Calculated properties

hübnerite (manganese tungstate) was studied in r2SCAN, where its maximum atomic magnetic moment μ$_{max}$ equals 4.09 μ_B and its volume magnetization μ$_{0M}$ equals 0.00 T. In the lab, it shows an ordered moment of 4.42 μB (for Mn). Within r2SCAN, monoclinic YO(OH) is found to have a ΔE$_{f}$ of -2.87 eV atom⁻¹. Within r2SCAN, monoclinic Pr$_{2}$O$_{3}$ is found to have a volume per atom of 16.2 Å3/atom. In experiments on Pr2O3 (P321), the volume is 15.40 Å³/atom (diffraction). Zn2Mo3O8 (R3m) was studied in r2SCAN, where its volume per atom equals 11.6 Å3/atom. In experiments on Zn2Mo3O8 (P63mc), the volume is 11.06 Å³/atom (293 K, diffraction). Within HSE06, TlHgSbTe$_{3}$ (R$\bar{3}$m) is found to have a calculated band gap E$_{g}$ of 0.79 eV. HfZrCo6B4 (P6/mmm) was studied in PBE, where its net magnetization equals 0.00 μB/atom. Within r²SCAN+U fit to orders, mean field, NbVF$_{6}$ (P$\bar{1}$) is found to have a mean-field estimate of the Curie point from J$_{ij}$ fitted to spin-configuration energies of 70 K. CuAlSi$_{2}$P$_{4}$ (I$\bar{4}$2m) was studied in r²SCAN+rVV10, where its calculated band gap E$_{g}$ equals 0.79 eV. Within r²SCAN+U, LiCrTcO$_{4}$ (Cmc2$_{1}$) is found to have a volume per atom of 10.1 Å3/atom. LaIr$_{2}$Be$_{2}$ (I4/mmm) was studied in r2SCAN, where its ΔE$_{f}$ equals -0.68 eV atom⁻¹. Within HSE06, ZnNi$_{2}$TeO$_{6}$ (R3) is found to have a calculated lowest direct bandgap of 3.16 eV. Mo$_{2}$Ni$_{3}$Si (R$\bar{3}$m) was studied in r2SCAN, where its net magnetization equals 0.19 μB/atom.